In experiments on Au2Bi (Fd-3m), the Debye temperature is 153 K (cubic Laves phase, single crystal, calorimetric, low-temperature heat capacity). At the PET-OMAD-S (machine-learned potential) level, cubic Laves phase Au2Bi shows a polycrystalline longitudinal sound velocity of 3.096 km s⁻¹, a polycrystalline shear wave velocity of 1.254 km s⁻¹ and a Debye temperature from elastic constants of 153.7 K. Experiment gives NaF (Fm-3m) a longitudinal speed of sound of 5.66 km/s (rock salt, polycrystal), a transverse speed of sound of 3.33 km/s (cubic, single crystal, 298 K) and a Debye temperature of 492 K (from elastic constants at 4.2 K). According to PET-OMAD-S (machine-learned potential), rock-salt sodium fluoride (#225) has a polycrystalline longitudinal sound velocity of 5.621 km s⁻¹, a polycrystalline shear wave velocity of 3.356 km s⁻¹ and a Debye temperature from elastic constants of 475.9 K. According to PET-OMAD-S (machine-learned potential), A15 Ti3Pt has a polycrystalline longitudinal sound velocity of 5.241 km s⁻¹, a polycrystalline shear wave velocity of 2.856 km s⁻¹ and a Debye temperature from elastic constants of 381.0 K. At the GGA-PBEsol level, L12 AgAu3 (#221) shows a polycrystalline longitudinal sound velocity of 3.419 km s⁻¹, a polycrystalline shear wave velocity of 1.328 km s⁻¹ and a Debye temperature from elastic constants of 174.8 K. In experiments on PbSe (Fm-3m), the longitudinal speed of sound is 3220 m/s (NaCl type), the transverse speed of sound is 1750 m/s (300 K, ultrasonic pulse-echo) and the Debye temperature is 138 K (200 K, calorimetric). At the DFT-LDA level, rock-salt PbSe (Fm-3m) shows a polycrystalline longitudinal sound velocity of 3.441 km s⁻¹, a polycrystalline shear wave velocity of 1.944 km s⁻¹ and a Debye temperature from elastic constants of 213.3 K. Measurements on unstrained InP (F-43m) find a longitudinal speed of sound of 5.16 km/s, a transverse speed of sound of 3.1 km/s and a Debye temperature of 425 K (quoted as acoustic-phonon Debye temperature, approximate). At the GGA-PBEsol level, zinc-blende InP (F-43m) (-1% uniaxial strain along [111]) shows a polycrystalline longitudinal sound velocity of 4.822 km s⁻¹, a polycrystalline shear wave velocity of 2.592 km s⁻¹ and a Debye temperature from elastic constants of 293.9 K. Measurements on AlP (F-43m) find a Debye temperature of 687 K (300 K). At the DFT-LDA level, B3 aluminum phosphide shows a polycrystalline longitudinal sound velocity of 7.960 km s⁻¹, a polycrystalline shear wave velocity of 4.400 km s⁻¹ and a Debye temperature from elastic constants of 536.2 K. According to PET-OMAD-S (machine-learned potential), C15 SrPd2 has a polycrystalline longitudinal sound velocity of 4.021 km s⁻¹, a polycrystalline shear wave velocity of 2.035 km s⁻¹ and a Debye temperature from elastic constants of 251.9 K. According to CHGNet 0.3.0 (machine-learned potential), elpasolite K2NaScF6 (Fm-3m) has a polycrystalline longitudinal sound velocity of 4.648 km s⁻¹, a polycrystalline shear wave velocity of 2.449 km s⁻¹ and a Debye temperature from elastic constants of 324.0 K. At the GGA-PBEsol level, rock-salt CaSe (Fm-3m) (+2% uniaxial strain along [001]) shows a polycrystalline longitudinal sound velocity of 4.939 km s⁻¹, a polycrystalline shear wave velocity of 2.959 km s⁻¹ and a Debye temperature from elastic constants of 330.9 K. Experimentally, Tc (P63/mmc) has a Debye temperature of 454 K (compiled low-temperature limit). Experimentally, Tc (hcp, P63/mmc) has a longitudinal speed of sound of 6220 m/s (polycrystal, 298 K) and a transverse speed of sound of 3270 m/s (polycrystal, 298 K). According to PET-OMAD-S (machine-learned potential), technetium (Tc) (#225) has a polycrystalline longitudinal sound velocity of 5.868 km s⁻¹, a polycrystalline shear wave velocity of 2.919 km s⁻¹ and a Debye temperature from elastic constants of 403.9 K. According to PET-OMAD-S (machine-learned potential), B2 TiOs (Pm-3m) has a polycrystalline longitudinal sound velocity of 5.338 km s⁻¹, a polycrystalline shear wave velocity of 2.941 km s⁻¹ and a Debye temperature from elastic constants of 401.7 K. As measured, CaF2 (Fm-3m) has a longitudinal speed of sound of 6.68 km/s (fluorite), a transverse speed of sound of 3760 m/s, or 3.76 km/s and a Debye temperature of 474 K (from Debye-type fit to thermal expansion). At the GGA-PBEsol level, cubic calcium fluoride shows a polycrystalline longitudinal sound velocity of 6.657 km s⁻¹, a polycrystalline shear wave velocity of 3.602 km s⁻¹ and a Debye temperature from elastic constants of 505.0 K. When Mg2Si (Fm-3m) is measured, the Debye temperature is 398 K. According to PET-OMAD-S (machine-learned potential), antifluorite magnesium silicide has a polycrystalline longitudinal sound velocity of 7.261 km s⁻¹, a polycrystalline shear wave velocity of 4.508 km s⁻¹ and a Debye temperature from elastic constants of 535.7 K. In the lab, Sc3In (P63/mmc) shows a Debye temperature of 343 K (from elastic constants, sound velocity). At the PET-OMAD-S (machine-learned potential) level, Sc3In (Pm-3m) shows a polycrystalline longitudinal sound velocity of 4.881 km s⁻¹, a polycrystalline shear wave velocity of 2.914 km s⁻¹ and a Debye temperature from elastic constants of 342.0 K. At the GGA-PBEsol level, InAlPAs (#25) shows a polycrystalline longitudinal sound velocity of 5.218 km s⁻¹, a polycrystalline shear wave velocity of 2.858 km s⁻¹ and a Debye temperature from elastic constants of 329.0 K.